DFT results

At the PET-OMat-S (machine-learned potential) level, rubidium gold selenide (RbAuSe) in Cmcm (+1.6% (100) biaxial strain) (remark: doubtful: it relaxed to a cell whose proportions differ from the given one's by over 8%) shows a V/N of 36.9 Å3/atom. In experiments on unstrained RbAuSe (Cmcm), the volume is 31.76 Å³/atom (diffraction).
At the GGA-PBE level, Pd2AuAg intermetallic in C2/m (under 5 GPa) shows a V/N of 16.0 Å3/atom.
At the LDA level, SnMoS2Se2 in P3m1 (remark: doubtful: it includes the strain energy of another functional's geometry) shows an E_f of -0.41 eV atom⁻¹.
According to LDA, yttrium scandium gallium nitride (Y3ScGa2N6) in Pmmm (remark: doubtful: it includes the strain energy of another functional's geometry) has an E_f of -1.39 eV atom⁻¹.
At the GGA-PBE level, Ti3Sn in Pm-3m (+0.75% uniaxial strain along [001]) (remark: without LO-TO splitting) shows an ω_max(Γ) of 240 1/cm.
At the GGA-PBEsol level, PtNi3Al4 intermetallic in P4/mmm (-1.5% uniaxial deformation along [110]) shows a V/N of 12.3 Å3/atom.
According to r²SCAN, rubidium palladium nickel sulfide (Rb4Pd3Ni3S8) in C2 ((001) plane strained biaxially by +2%, remaining dimensions unchanged) has an E_strained − E_unstrained of 3.276 meV atom⁻¹ and a direction-averaged in-plane stress σip (positive for tension) of 1.045 GPa.
At the GGA-PBE level, Au7In3Sn2Bi3 intermetallic in P3m1 (-0.5% (0001) biaxial strain) shows a strain perpendicular to the (0001) plane of 0.866 %.